Computed values

We ran DFT-PBEsol on the trigonal CTaW(11$\bar{2}$0) surface [P3m1, no. 156] (4.6 Å film) and found that its mean NN distance is 2.073 Å, its film thickness measured between the outermost atomic centers is 3.072 Å and its min. internuclear distance is 2.038 Å. We ran HSE06@PBE on KSbSe2 [P2/c] and found that its theoretical direct gap E$_{g}$,dir is 1.893 eV. We ran DFT-PBE on orthorhombic AgCu$_{2}$Ni$_{3}$Sn$_{2}$ [Cmmm, no. 65] and found that its a is 7.944 Å, its unit cell dimension b is 14.66 Å and its cell length c is 3.978 Å. When monoclinic As$_{2}$BiO$_{8}$Sb [Pm, no. 6] is calculated with DFT (LDA), the V/N is 14.1 Å^3/atom. We ran DFT-PBE on the monoclinic AlCu$_{3}$In$_{2}$O$_{6}$(1 0 0) surface [C2/m, no. 12] (14.3 Å film) and found that its mean NN distance is 1.892 Å, its film thickness measured between the outermost atomic centers is 13.64 Å and its min. internuclear distance is 1.807 Å. We ran LDA+SOC on the (010) surface of Ta2W2Mo [Cm] (6.7 Å film) (remark: doubtful) and found that its near-Fermi-level density of states (DOS, window half-width ≈ 0.2 eV) is 0.897 states/eV per atom. We ran DFT-PBEsol on Zn substituting for Cu (7-fold site) in Cu3Se2 [Cm] (1 in 18) and found that its substitution energy E$_{sub}$ is -0.50 eV. When the tetragonal NbP(1 1 0) surface [I4$_{1}$md, no. 109] (5.8 Å film) is calculated with DFT (LDA), the mean NN distance is 2.438 Å, the film thickness measured between the outermost atomic centers is 4.725 Å and the min. internuclear distance is 2.350 Å. We ran DFT-PBEsol on the trigonal C$_{2}$SiW(11$\bar{2}$0) surface [P3m1, no. 156] (4.6 Å film) and found that its ionisation energy is 4.89 eV. We ran DFT-PBEsol on triclinic C$_{4}$NbWZr$_{2}$ [P$\bar{1}$, no. 2] and found that its a is 3.187 Å, its unit cell dimension b is 5.518 Å, its cell length c is 5.556 Å, its density is 9.134 g/cm3, its mean NN distance is 2.228 Å and its Nb–neighbour distance averaged over the 6 closest atoms is 2.229 Å. We ran SevenNet-l3i5 (machine-learned potential) on trigonal C$_{3}$Ge$_{3}$Si$_{2}$ [P3m1, no. 156] and found that its V/N is 14.1 Å^3/atom. When the monoclinic HfO$_{4}$W(1 0 0) surface [P2$_{1}$, no. 4] (9.8 Å film) is calculated with DFT-PBE, the theoretical energy band gap is 0.36 eV. When a two-dimensional structure of trigonal AsClTi [P3m1, no. 156] (2 layers) is calculated with rev-vdW-DF2 (remark: doubtful), the electron affinity χ is 4.69 eV. We ran DFT-PBE on glaserite-type Cr$_{2}$K$_{3}$NaO$_{8}$ and found that its a is 5.944 Å and its cell length c is 7.618 Å. As measured, it has a = 5.857, c = 7.521 Å (X-ray diffraction). When the monoclinic PdPtSe$_{4}$(0 1 0) surface [P2$_{1}$/c, no. 14] (8.9 Å film) is calculated with DFT-PBEsol, the surface energy σ is 0.60 J m⁻². We ran PBE+D3(BJ) on $\mathrm{Bi_{Ta}}$ in trigonal Se$_{4}$SnTa [P$\bar{3}$m1, no. 164] (1 in 4) and found that its near-Fermi-level density of states (DOS, window half-width ≈ 0.4 eV) is 0.217 states/eV per atom. When rhombohedral Cu$_{4}$Pt [R$\bar{3}$m, no. 166] is calculated with revPBE (remark: doubtful: it includes the strain energy of another functional's geometry), the formation energy is -0.01 eV per atom. When monoclinic In$_{3}$NP$_{2}$ [Pm, no. 6] is calculated with DFT-PBEsol, the formation energy is -0.04 eV per atom. We ran DFT-HSE06 on Y2TaNbO8 [P2] (remark: doubtful: it includes the strain energy of another functional's geometry) and found that its energy of mixing ΔE$_{mix}$ (reference states: YNbO$_{4}$ and YTaO$_{4}$, both in space group P2/c) is 0.434 meV/atom. We ran RPBE on the 4H-Ag(0001) surface (7.2 Å film) and found that its surface energy σ is 0.53 J m⁻². As measured, Ag (Fm-3m) has a mean surface energy of 1.12 J/m² (polycrystal). We ran DFT (LDA) on the AlB2-type B$_{2}$Zr(11$\bar{2}$0) surface (7.8 Å film) (remark: doubtful: the k-mesh, or the interpolation on it, may be too coarse) and found that its near-Fermi-level density of states (DOS, window half-width ≈ 0.2 eV) is 0.438 states/eV per atom. We ran PBE+D3 on the 2H-SZn(10$\bar{1}$0) surface (13.1 Å film) and found that its theoretical direct gap E$_{g}$,dir is 2.334 eV. In the lab, bulk SZn (2H, P63mc) shows a band gap of 3.91 eV (2 K, gap at Gamma). We ran DFT-PBEsol on the tetragonal Al$_{2}$CoNi(1 1 0) surface [P4/mmm, no. 123] (6.1 Å film) and found that its work function φ is 4.71 eV. We ran rSCAN on the (10-10) surface of wurtzite InN [P63mc] (9.3 Å film) (remark: doubtful: it includes the strain energy of another functional's geometry) and found that its surface energy σ is 1.37 J m⁻². When the rhombohedral Al$_{2}$O$_{3}$(11$\bar{2}$0) surface [R$\bar{3}$, no. 148] (7.2 Å film) is calculated with RPBE, the electron affinity χ is 3.43 eV. As measured, Al2O3 (phase not stated) has an electron affinity of 1.35 eV. When trigonal AlGa$_{5}$P$_{6}$ [P31m, no. 157] is calculated with PET-OMat-S (machine-learned potential), the energy of mixing ΔE$_{mix}$ (reference states: GaP and AlP, both in space group P63mc) is 0.719 meV/atom. We ran DFT-PBE on $\mathrm{Bi_{Ca}}$ in trigonal CaSb$_{2}$Zn$_{2}$ [P$\bar{3}$m1, no. 164] (1 in 6) and found that its a is 4.508 Å, its cell length c is 7.494 Å, its mean dopant–neighbour distance over the 6 closest atoms is 3.213 Å and its relative change in volume per atom is 0.785 %. When the orthorhombic Co$_{2}$Fe(0 0 1) surface [Cmcm, no. 63] (8.1 Å film) is calculated with DFT-PBEsol, the magnetic moment is 1.94 μB per atom. We ran vdW-DF-C09 on a (10-10) film of CdO (about 12 Å thick, with Ni for the outermost Cd) and found that its magnetic moment is 0.24 μB per atom. When the (11-20) surface of CdSnAs2 [R-3m] (8.0 Å film) is calculated with DFT-PBEsol, the near-Fermi-level density of states (DOS, window half-width ≈ 0.2 eV) is 0.456 states/eV per atom. When the orthorhombic CNTi$_{2}$(1 0 0) surface [Pmmn, no. 59] (7.5 Å film) is calculated with DFT-PBEsol, the surface energy σ is 3.49 J m⁻². We ran PET-OMat-S (machine-learned potential) on orthorhombic ordered Hf$_{0.5}$Ti$_{0.5}$Si$_{2}$ [Amm2, no. 38] and found that its V/N is 15.4 Å^3/atom.